## FeO(OH) (Pmc2_1, no. 26)
r²SCAN+U+rVV10 results
volume: 9.3 Å³/atom
lab value: FeO(OH) (Cmc21): volume = 9.32 Å³/atom (diffraction)

## Ba2ScCrN4 (P-1, no. 2)
r2SCAN results
mass density: 5.18 g/cc
decomposition energy ΔEd (compound minus competing phases): 221 meV atom⁻¹
E_coh: 4.95 eV/atom

## NaIF6 (Fm-3m, no. 225)
r2SCAN results
calculated smallest direct gap: 4.54 eV

## Y3RuSb4 (P4/nmm)
r²SCAN+rVV10 results
mass density: 6.47 g/cc
decomposition energy ΔEd (compound minus competing phases): 184 meV atom⁻¹
E_coh: 4.79 eV/atom
N(EF): 0.26 per eV per atom

## ScBi3As4 (Pmn2_1, no. 31)
r²SCAN+rVV10 results
calculated bandgap energy: 0.00 eV

## LaCr2Fe2Al8 (Fmmm, no. 69)
r2SCAN results
mass density: 4.54 g/cc
decomposition energy ΔEd (compound minus competing phases): 34 meV atom⁻¹
E_coh: 4.06 eV/atom
N(EF): 0.32 per eV per atom

## BaAg4O3 (P-1, no. 2)
r2SCAN results
volume: 17.1 Å³/atom

## Fe2ZnGa (P4/mmm, no. 123), (221) surface plane
r2SCAN results
specific surface energy: 1.72 J m-2

## BaOs2O6 (P-31m)
HSE06 results
calculated bandgap energy: 2.14 eV

## B5C2 (P2_1/c, no. 14)
r2SCAN results
Debye sound velocity: 10.68 km/s
max. P-wave velocity VP over all directions: 16.31 km/s
speed of the slowest acoustic mode in its slowest direction: 8.49 km/s
characteristic acoustic impedance of the polycrystalline material: 39.7 MRayl
Cahill's glass limit of the phonon thermal conductivity at 300 K: 1.83 W m-1 K-1

## Na4Li8Sn3Te12 (C2, no. 5)
HSEsol results
net spin moment: 0.00 μB/atom

## Dy2Mn3Co7 (P-3m1, no. 164), double counting: fixed, kelvin: 600
r²SCAN+DMFT at 600 K with a fixed double counting, paramagnetic results
remark: 4f levels left out; 4f moments left out
DMFT gap in the paramagnetic phase: 0.0 eV
largest long-lived local moment along one axis in paramagnetic DMFT: 3.71 μB
maximum DMFT instantaneous local moment √⟨m_z²⟩: 3.84 μB